Ge3F8 (P21/c)
functional: r2SCAN+rVV10
E$_{form}$: -2.42 eV/atom

Ba$_8$Ga$_8$O$_{19}$ (C2/m, monoclinic)
functional: DFT-HSE06
E$_{form}$: -2.25 eV/atom

Be2SnGeP4 (I-4)
functional: r2SCAN+rVV10
E$_{form}$: -0.30 eV/atom

Cu$_{16}$B$_{15}$AsSe$_{32}$ (I$\bar{4}$, tetragonal)
functional: r2SCANh
E$_{form}$: -0.20 eV/atom

TiSn$_{15}$Te$_{16}$ (Im$\bar{3}$m, cubic)
functional: r2SCAN+rVV10
E$_{form}$: -0.29 eV/atom

Li$_2$ZnSiS$_4$ (I$\bar{4}$2m, tetragonal)
functional: r2SCAN+rVV10
E$_{form}$: -1.15 eV/atom

CsCl-type calcium telluride
functional: r2SCAN+rVV10
E$_{form}$: -1.58 eV/atom
measured: CaTe (NaCl type, Fm-3m): formation enthalpy = -65 kcal/mol (298 K)

Hf$_{32}$F (Pm$\bar{3}$m, cubic), spin polarization neglected
functional: DFT-r2SCAN
E$_{form}$: -0.04 eV/atom

Sr$_6$CaZr(BO$_3$)$_6$ (R$\bar{3}$, rhombohedral)
functional: DFT-r2SCAN
E$_{form}$: -3.13 eV/atom

monoclinic silver(I,III) oxide
functional: DFT-HSE06
E$_{form}$: 0.10 eV/atom
measured: formation enthalpy = -12 kJ/mol (at 298 K)

Cd$_{31}$Be$_8$TaTe$_{40}$ (P1, triclinic)
functional: r2SCAN+rVV10
E$_{form}$: -0.45 eV/atom

Ni$_7$GeO$_{16}$ (P$\bar{3}$m1, trigonal)
functional: r2SCAN+U+rVV10
E$_{form}$: -0.80 eV/atom

CuInI$_4$ (I$\bar{4}$, tetragonal)
functional: r2SCAN+rVV10
E$_{form}$: -0.47 eV/atom

NbNiAs (Pnma, orthorhombic)
functional: DFT-PBEsol
E$_{form}$: -0.61 eV/atom

ScIrSb (Pnma, orthorhombic)
functional: DFT-r2SCAN
E$_{form}$: -0.88 eV/atom

Bi2Ta3S6 (P63/mcm)
functional: r2SCAN+rVV10
E$_{form}$: -1.03 eV/atom

InGaTe (P3m1, trigonal)
functional: rev-vdW-DF2
E$_{form}$: -0.18 eV/atom

VCr$_2$B$_4$ (Immm, orthorhombic)
functional: DFT-r2SCAN
E$_{form}$: -0.58 eV/atom

CaScSb (I4/mmm, tetragonal)
functional: r2SCAN+rVV10
E$_{form}$: -1.01 eV/atom

BiZrO4 (P-1)
functional: DFT-r2SCAN
E$_{form}$: -2.38 eV/atom

Gd$_2$ReO$_5$ (P4/n, tetragonal)
functional: DFT-r2SCAN
E$_{form}$: -3.02 eV/atom

L12 Pd3Sn (Pm-3m)
functional: DFT (LDA)
E$_{form}$: -0.54 eV/atom

Hf$_4$NiGe$_4$ (C2/m, monoclinic)
functional: DFT-r2SCAN
E$_{form}$: -0.69 eV/atom

SrCoAl$_4$ (Cmcm, orthorhombic)
functional: DFT-r2SCAN
E$_{form}$: -0.23 eV/atom